DFT results

orthorhombic VPd (space group Pmma), -0.75% [100] uniaxial strain | MACE-MPA-0 (machine-learned potential) | ΔE vs. the undeformed cell 0.532 meV atom⁻¹ | applied uniaxial stress (σ > 0 for tension) -1.607 GPa
zincblende indium(III) antimonide (space group F4̄3m), (111) biaxial strain, ε = +1.5% | PET-OMat-S (machine-learned potential) | volume per atom 37.3 Å^3/atom; vs expt.: unstrained InSb (F-43m): volume 33.85 Å³/atom (diffraction)